First-principles data

MACE-MPA-0+D3(BJ) (machine-learned potential) run on InAl5P6 (space group P3m1) finished: formation enthalpy = -0.49 eV per atom
GGA-PBEsol run on Fe (iron) (space group Fm-3m) (remark: doubtful) finished: volume per atom = 10.0 Å^3/atom [measured: volume 11.58 Å³/atom (diffraction)]
GGA-PBE run on ZrPt2NiSi4 (space group Pm), under uniaxial strain of -1.2% in the [001] direction finished: volume per atom = 15.7 Å^3/atom
PET-MAD-S 1.6 (machine-learned potential) run on Pb3C2Ge (space group I-4m2) (remark: without LO-TO splitting) finished: highest phonon wavenumber at q = 0 (without LO–TO splitting) = 457 1/cm
SevenNet-l3i5 (machine-learned potential) run on PtNi3GeSi3 (space group Pm), under uniaxial strain of -1.5% in the [001] direction finished: strain energy = 0.805 meV per atom, uniaxial stress σ (positive in tension) = -1.297 GPa
r2SCAN+D3(BJ) run on InGa5Te6, two-dimensional structure finished: direction-averaged hole mass mh (harmonic mean) = 0.380 m_e
revPBE run on NbTaV2O8 (space group Pm) finished: magnetic moment = 0.33 μB per atom
HSE06@PBE run on Y2Si2O7 (space group P21/m), -2% uniaxial strain along [100] finished: computed direct band gap = 7.220 eV
optB88-vdW run on c-zirconia finished: Hill shear modulus = 111.1 GPa, aggregate Young's modulus Y (VRH) = 289.5 GPa, elastic constant C11 = 533.0 GPa, elastic constant C12 = 100.5 GPa, elastic constant C44 = 68.69 GPa [measured: Young's modulus 200 GPa (cubic, ceramic, 293 K), C11 410 GPa (cubic, single crystal), C12 110 GPa (cubic, single crystal), C44 60 GPa (cubic, single crystal); ZrO2 (baddeleyite, P21/c): shear modulus 97 GPa]
revPBE run on ScInAl2O6 (space group P-3m1) finished: direction-averaged hole mass mh (harmonic mean) = 1.637 m_e
GGA-PBE run on TiSe2, sheet, -0.5% biaxial strain in its plane finished: work function = 5.35 eV
PBE+SOC run on Zn2SSe (space group P3m1) finished: volume per atom = 21.8 Å^3/atom
MACE-MPA-0 (machine-learned potential) run on Ga2AlPAs2 (space group P3m1), -1% biaxial strain in the (0001) plane finished: strain energy = 2.340 meV per atom, average of the two in-plane principal stresses (tension taken as positive) = -1.681 GPa
r²SCAN run on ordered Sn0.25Si0.75O2 (space group P3) finished: me* = 0.75 m_e
GGA-PBEsol run on WS2 (tungsten disulfide), two-dimensional structure finished: a = 3.146 Å, avg. NN distance rNN = 2.400 Å, thickness between the outermost atoms = 3.136 Å
GGA-PBEsol run on ScBP2 (space group Amm2) finished: D_calc = 3.161 g cm⁻³, avg. NN distance rNN = 2.039 Å, a = 16.96 Å, b-axis lattice constant = 5.418 Å, unit cell dimension c = 5.381 Å, mean radius of the first coordination shell around the phosphorus site = 1.906 Å
r²SCAN run on Ni2GeSi (space group Pmc21), -2.4% uniaxial strain along [100] (remark: doubtful: it includes the strain energy of another functional's geometry) finished: strain energy = 1.529 meV per atom
MACE-MPA-0 (machine-learned potential) run on PbSiGe2 (space group P3m1) (remark: without LO-TO splitting) finished: highest phonon wavenumber at q = 0 (without LO–TO splitting) = 316 1/cm
r²SCAN run on HfAs (space group Fm-3m) finished: volume per atom = 19.6 Å^3/atom
GGA-PBEsol run on NbC (niobium carbide) (space group Fm-3m), using the VC cell parameters (remark: without LO-TO splitting) finished: highest phonon wavenumber at q = 0 (without LO–TO splitting) = 790 1/cm
GGA-PBEsol run on Na2FCl (space group P4/mmm) finished: me* = 0.47 m_e
r²SCAN run on BiMnCo2O6 (space group Cmcm) finished: largest on-site spin moment = 2.670 μB
GGA-PBE run on InAlSb2 (space group P-4m2) finished: volume per atom = 33.4 Å^3/atom
GGA-PBEsol run on AuScHf2O6 (space group Pmm2) finished: volume per atom = 13.7 Å^3/atom